{"compound": "Be2TaSi2", "space_group": "I4/mmm", "method": "r2SCAN meta-GGA", "ΔEf [eV per atom]": 0.22}
{"compound": "SmVO4", "space_group": "P6222", "system": "temperature: 1200", "method": "PET-OMat corrected by r2SCAN, by heating in classical dynamics", "temperature of the first symmetry change of the time-averaged structure in molecular dynamics with a DFT-corrected potential [K]": 788}
{"compound": "nickel carbodiimide", "space_group": "P63/mmc", "method": "r2SCAN+rVV10", "maximum altermagnetic spin splitting [eV]": 0.33, "mean altermagnetic band splitting [eV]": 0.049, "altermagnetic (AM) stabilisation energy ΔE = min(E_non-AM) − min(EAM) [meV per magnetic atom]": 8.1}
{"compound": "CuNaCsSe3", "space_group": "P-62m", "method": "r2SCAN meta-GGA", "magnetic moment [μ_B/atom]": 0.00}
{"compound": "CdSrI4", "space_group": "C2/m", "method": "r2SCAN+rVV10", "magnetic moment [μ_B/atom]": 0.00}
{"compound": "GaVRu2", "space_group": "R-3m", "system": "nonmagnetic calculation", "method": "r2SCAN meta-GGA", "ΔEf [eV per atom]": -0.48}
{"compound": "iron(III) oxide", "space_group": "P3121", "method": "r2SCAN+U", "average volume per atom [Å³/atom]": 14.5, "experiment": "Fe2O3 (R-3c): volume 10.04 Å³/atom (diffraction)"}
{"compound": "TlLiO", "space_group": "Pmmn", "method": "r2SCAN+rVV10", "ΔEf [eV per atom]": -1.32}
{"compound": "Ca2CN2F2", "space_group": "P-3m1", "method": "r2SCAN meta-GGA", "magnetic moment [μ_B/atom]": 0.00}
{"compound": "Be3ONF", "space_group": "R3m", "method": "r2SCAN+rVV10", "ΔEf [eV per atom]": -2.39}
{"compound": "Ra2SrMoO6", "space_group": "I4/m", "system": "compare: mixture", "method": "DFT-LDA", "V0 (LDA) [Å³/atom]": 15.49, "LDA formation energy [eV per atom]": -2.925}
{"compound": "CaLaAl2", "space_group": "Fm-3m", "method": "r2SCAN meta-GGA", "average volume per atom [Å³/atom]": 26.7}